DFT results

## GaBP2 (P3m1)
PBEsol results
remark: doubtful
static dielectric constant: 11.2

## rock salt NaBr (Fm-3m), +3% strain applied along the [001] axis
GW (G0W0 from PBE) results
calculated band gap: 6.36 eV
measured: unstrained NaBr (Fm-3m): band gap = 7.1 eV

## I1 Sb1 W1 (P-6m2)
LDA results
remark: doubtful: it includes the strain energy of another functional's geometry
formation energy: 0.39 eV per atom

## Si3As3N (P63/m)
PBEsol results
calculated band gap: 0.25 eV

## Li2 N6 Nb1 Os1 (R-3)
WC results
remark: doubtful: it includes the strain energy of another functional's geometry
formation energy: 0.28 eV per atom

## Bi1 Fe2 O6 Ti1 (R3)
PET-OMat-S (machine-learned potential) results
volume: 12.2 Å³ per atom

## O8 Pb3 Ta2 (C2)
r2SCAN results
hole mass (harmonic mean over directions): 1.317 m_e

## WMoS3Se, sheet
GFN1-xTB (tight binding) results
calculated band gap: 1.71 eV

## Br1 Cl1 Cs2 (P4/mmm)
PBE0@PBE results
calculated smallest direct gap: 6.825 eV

## Ag (Fm-3m)
PBE results
elastic constant C44: 41.01 GPa
Poisson's ratio (Hill average): 0.365
longitudinal speed of sound in a polycrystal: 3.562 km/s
transverse speed of sound in a polycrystal: 1.642 km/s
elastic Debye temperature: 210.8 K
measured: C44 = 46.1 GPa, Poisson's ratio = 0.367 (293 K, isotropic aggregate), longitudinal speed of sound = 3650 m/s (298 K), transverse speed of sound = 1610 m/s (298 K), Debye temperature = 225 K (fcc)

## NbO2F (Amm2)
PBEsol results
remark: doubtful
hole mass (harmonic mean over directions): 2.485 m_e

## CeFeCoGe2 (I-4m2)
PBEsol results
volume: 15.7 Å³ per atom

## NbMo (Pm-3m)
PBE results
density of states within about 0.2 eV of the Fermi level: 0.593 states/eV per atom
mean Fermi velocity: 8.316 10⁵ m/s
shear modulus (Hill average): 79.92 GPa
Young's modulus (Hill average): 213.7 GPa
Poisson's ratio (Hill average): 0.337
longitudinal speed of sound in a polycrystal: 5.909 km/s

## SiSn (Pm)
PBEsol results
volume: 26.7 Å³ per atom

## Hg2 Te3 Zn1 (C2), +1% strain applied along the [100] axis
PET-OMat-S+D3(BJ) (machine-learned potential) results
volume: 29.0 Å³ per atom

## Ga6 S3 Se2 Te1, ultrathin sheet, uniaxially strained by -0.8% along a shortest lattice vector
r2SCAN results
remark: doubtful
ionization potential: 6.24 eV

## Ca1 Cd1 Li4 Sn2 (R-3m)
PBE results
formation energy: -0.39 eV per atom

## Hf1 Si4 Ti3 (Pm)
WC results
calculated band gap: 0.00 eV

## Ga1 In1 S1 Se1 (P-6m2), P = 4 GPa
MACE-MPA-0+D3(BJ) (machine-learned potential) results
lowest optical phonon at the zone centre (negative if imaginary): 12.24 cm⁻¹

## Mo1 W1 (Cmmm), +0.8% strain applied along the [001] axis
PBE results
volume: 16.0 Å³ per atom

## Ge1 Pt2 Si1 (P4/mmm), P = 8 GPa
PET-OMat-S (machine-learned potential) results
volume: 14.9 Å³ per atom

## Ge3 Si5 Sn4 (Cm), biaxially strained by +2% in the (010) plane
revPBE results
volume: 30.3 Å³ per atom

## Ga1 In2 P3 (Cm), constrained to the In2GaAs3 lattice
PBEsol results
remark: doubtful: the gap is so narrow that the bands may be crossed or inverted
calculated band gap: 0.12 eV

## Co3 Fe1 Mn1 Ni3 (P-4m2), biaxially strained by +1% in the (001) plane
PBE results
density of states within about 0.2 eV of the Fermi level: 1.084 states/eV per atom
spin polarisation near the Fermi level: -24.01 %
largest spin moment on one atom: 2.927 μB
energy relative to the unstrained cell: 1.288 meV/atom
mean in-plane stress, positive in tension: 1.767 GPa

## Cu3CdNiSe4 (P-43m)
PBE results
remark: doubtful
calculated band gap: 0.00 eV

## O3 Ti1 Zn1 (R-3), constrained to the CdTiO3 lattice
WC results
calculated band gap: 3.02 eV
measured: unstrained O3 Ti1 Zn1 (R-3): band gap = 3.1 eV

## Fe1 La2 O6 Ti1 (P4/mmm), P = 6 GPa
PBE results
net magnetic moment: 0.33 μB per atom

## F2 Sr1 (P4_2/mnm)
HSE06@PBE results
calculated band gap: 8.38 eV

## BaCaTi2O6 (Fm-3m), +2% biaxial strain in the (110) plane
PBEsol results
energy relative to the unstrained cell: 10.64 meV/atom
mean in-plane stress, positive in tension: 6.925 GPa

## Ba2 O9 Pb1 Sn3 (P4/mmm), P = 10 GPa
r2SCAN results
remark: doubtful
hole mass (harmonic mean over directions): 1.425 m_e

## Al1 Ga2 In1 N6 Y2 (P1), under uniaxial strain of +1.5% in the [001] direction, other dimensions fixed
HSE06@PBE results
calculated smallest direct gap: 3.464 eV

## Fe1 W1 (Cmmm), +2% strain applied along the [001] axis
PBEsol results
net magnetic moment: 0.00 μB per atom